{"formula": "C12H8AgN5O3", "sg": "C2", "xc": "r²SCAN+D3(BJ)", "remark": "doubtful", "CBM effective mass [m0]": 2.52}
{"formula": "trigonal S2Se2Te2Ti2W", "sg": "P3m1, #156", "xc": "r²SCAN+rVV10", "formation energy from the elements [eV/atom]": -0.8}
{"formula": "orthorhombic CoNiPd4", "sg": "Amm2, #38", "xc": "PET-OMat-S (machine-learned potential)", "formation energy from the elements [eV/atom]": 0.0}
{"formula": "cubic double perovskite strontium aluminum tantalate", "case": "biaxial ε∥ = +1.5%, (110) plane", "xc": "DFT-r2SCAN", "calculated lowest direct band-gap energy E_dir [eV]": 3.962}
{"formula": "hexagonal Ba3O3S4Ti2", "sg": "P6_3, #173", "xc": "PBEsol+DMFT", "largest screened d-shell local moment in the paramagnetic phase [Bohr magnetons]": 0.045, "largest instantaneous d-shell moment m_inst [Bohr magnetons]": 1.409}
{"formula": "Sr2BiI", "sg": "P4/mmm", "xc": "DFT-PBEsol", "average volume per atom [Å³ per atom]": 38}
{"formula": "InAl2GaSb3As", "sg": "Pm", "xc": "PET-OMat-S (machine-learned potential)", "formation energy from the elements [eV/atom]": -0.2}
{"formula": "tetragonal CdSe5Zn4", "sg": "I-4m2, #119", "xc": "TPSSh", "calculated VBM–CBM gap [eV]": 1.9, "observed": "Cd0.2Zn0.8Se (alloy, zincblende, F-43m): band gap 2.37 eV (film, 300 K, spectroscopic ellipsometry)"}
{"formula": "Ta2Au3", "sg": "I4/mmm", "case": "+2% uniaxial strain along [100]", "xc": "DFT-r2SCAN", "average volume per atom [Å³ per atom]": 18}
{"formula": "cubic monocalcium silicate perovskite", "case": "-4.5% [001] uniaxial strain", "xc": "WC", "average volume per atom [Å³ per atom]": 9, "observed": "unstrained CaSiO3 (P-1): volume 12.56 Å³/atom (diffraction)"}
{"formula": "rhombohedral Al3NO7", "sg": "R3m, #160", "xc": "G0W0+BSE", "exciton binding energy (lowest direct state) [eV]": 3.089, "first bright exciton energy EX [eV]": 4.921, "BSE refractive index at 589 nm": 1.641}
{"formula": "HfPd2In", "sg": "P4/mmm", "case": "+1.6% biaxial strain in the (001) plane", "xc": "DFT-r2SCAN", "strain component in the direction normal to (001) [%]": -1.771}